Formula & Symmetry & Case & Method & Result & experiment \\
\hline
yavapaiite-type SrGe(PO4)2 & C2/m, #12 & - & HSE06 & calculated minimum direct energy gap 6.64 eV & - \\
YZrN2 & R-3m, #166 & dilute limit of Mo doping & r2SCAN & enthalpy of solution of Mo 0.75 eV; dissolution energy of molybdenum at saturation 0.75 eV; misfit volume of Mo -4.3 Å3 & - \\
KAg2SbS4 & P3221, #154 & - & r²SCAN+rVV10 & mean atomic volume 25.6 Å3/atom & KAg2SbS4 (I-42m): volume = 25.01 Å³/atom (diffraction) \\
La2Ni2O5 & C2/c & (011) surface & the study of adsorption in HSE06+D4 (starting from r²SCAN's structures) & E_ads of OH (HSE06+D4) 0.18 eV & - \\